First-principles data

[rigid-ion Morse (force field)] strontium zirconium titanium oxide (Sr2ZrTiO6) in P4/mmm: V/N = 13 Å^3/atom
[GGA-PBE] PtFeCo in I4mm: E_form = -0.1 eV atom⁻¹
[GGA-PBE] Ni21B6Pb2 in Fm-3m: V/N = 10 Å^3/atom
[r²SCAN] InNiZrF7 in Cmcm: magnetic moment per atom = 0.2 μ_B/atom
[MACE-MPA-0 (machine-learned potential)] In-Bi compound InBi5 in P-62m: V/N = 31 Å^3/atom
[HSEsol] AgLi7O4 in Cm, on the lattice of NaLi7O4: computed band gap = 3.7 eV
[r²SCAN] WC-type HfS (remark: without LO-TO splitting): highest-frequency Γ mode without LO–TO splitting = 318 1/cm
[revPBE] SiO2 in I41/amd: ΔE (vs. P213 phase) = 314.2 meV/atom
[CHGNet 0.3.0 (machine-learned potential)] GaBAs2 in R3m, +1% biaxial strain in the (10-10) plane: V/N = 18 Å^3/atom
[SCAN] Ti-V-Ni-Al compound Ti3VNi2Al6 in P2/m: near-Fermi-level density of states (DOS, window half-width ≈ 0.4 eV) = 0.587 states/eV per atom
[GGA-PBE] Ba2ZrSnO6 in P4/mmm, +1.2% biaxial strain in the (001) plane (remark: doubtful): hole effective mass (harmonic mean over directions) = 1.371 m₀
[SevenNet-0 (machine-learned potential)] yttrium niobium oxide (Y3NbO7) in Cmmm: E_form = -3.3 eV atom⁻¹
[LDA] In3PAs2 in I-4m2, under biaxial strain of +3% in the (001) plane: V/N = 27 Å^3/atom
[SevenNet-0 (machine-learned potential)] lithium niobium selenide (Li2NbSe2) in P-4m2 (remark: without LO-TO splitting): highest-frequency Γ mode without LO–TO splitting = 413 1/cm
[GFN1-xTB (tight binding)] zinc-blende GaP in F-43m: V/N = 23 Å^3/atom; vs experimental value: volume = 20.24 Å³/atom (diffraction)
[r²SCAN+rVV10] Pt-Cu-Sn compound PtCuSn2 in P-3m1, under biaxial strain of +2% in the (0001) plane: near-Fermi-level density of states (DOS, window half-width ≈ 0.2 eV) = 0.345 states/eV per atom, mean Fermi speed = 9.745 10⁵ m/s
[LDA] NbSnS2Se2, two-dimensional (2D) nanosheet, lattice parameters set to VSnS2Se2 values: avg. NN distance rNN = 2.489 angstrom, thickness excluding van der Waals radii = 3.179 angstrom, mean distance d_avg of the 6 nearest atoms from the Nb site = 2.504 angstrom
[GGA-PBEsol] ilmenite AgBiO3, under biaxial strain of -2.4% in the (0001) plane: V/N = 14 Å^3/atom; vs experimental value: unstrained AgBiO3 (R-3): volume = 14.81 Å³/atom (diffraction)
[MACE-MPA-0+D3(BJ) (machine-learned potential)] PbSb2Nb2O9 in I4/mmm: min. optical phonon freq. at Γ (imag. as negative) = -126.1 1/cm
[GGA-PBEsol] SrAl2B2Se7 in R32: V/N = 31 Å^3/atom
[SevenNet-l3i5 (machine-learned potential)] Ca5OSe4 in I4/mmm: bulk elastic modulus = 48 GPa
[HSEsol] titanium oxide (TiO2) in P3121, +1.6% uniaxial strain parallel to [1-100]: computed Eg^dir = 5.027 eV; vs experimental value: unstrained TiO2 (anatase, I41/amd): smallest direct gap = 3.98 eV (experiment quoted from earlier work)
[PBE+U] manganese vanadium fluoride (MnVF5) in C2/c: a-axis length = 8.867 angstrom, unit-cell parameter b = 6.399 angstrom, lattice parameter c = 7.677 angstrom, lattice parameter β (conventional cell) = 115.9 degrees
[GGA-PBE] VCrB7C in Pm: near-Fermi-level density of states (DOS, window half-width ≈ 0.2 eV) = 0.117 states/eV per atom
[optB88-vdW] SnWS2Se2 in P3m1 (remark: without LO-TO splitting): highest-frequency Γ mode without LO–TO splitting = 332 1/cm
[MACE-MPA-0 (machine-learned potential)] rock-salt AgCl in Fm-3m, +2.4% biaxial strain in the (111) plane: E_strain = 2.478 meV/atom, mean biaxial stress (tension positive) = 0.764 GPa
[GGA-PBEsol] vanadium indium carbide (V2InC) in P63/mmc, under biaxial strain of +3% in the (0001) plane, other dimensions fixed: computed band gap = 0.0 eV
[r²SCAN0+D4] cubic Ag2O, [001], [110] shear strain component = +3.6% (remark: doubtful: the step to a band edge, which was taken from another method's bands, may not hold here): computed Eg^dir = 2.090 eV; vs experimental value: unstrained Ag2O (Pn-3m): band gap = 1.2 eV (approximate value)
[rSCAN] Si2GeSn in P3m1: near-Fermi-level density of states (DOS, window half-width ≈ 0.2 eV) = 0.175 states/eV per atom
[GGA-PBEsol] ZrSiC2 in R3m, -0.8% uniaxial strain parallel to [0001]: conduction-band effective mass = 0.49 m₀
[PET-MAD-S 1.6 (machine-learned potential)] Ag-Al compound AgAl5 in Pmmn, under an applied pressure of 1.5 GPa: V/N = 16 Å^3/atom
[r²SCAN0] Zn3SSeTe in P3m1: computed band gap = 2.2 eV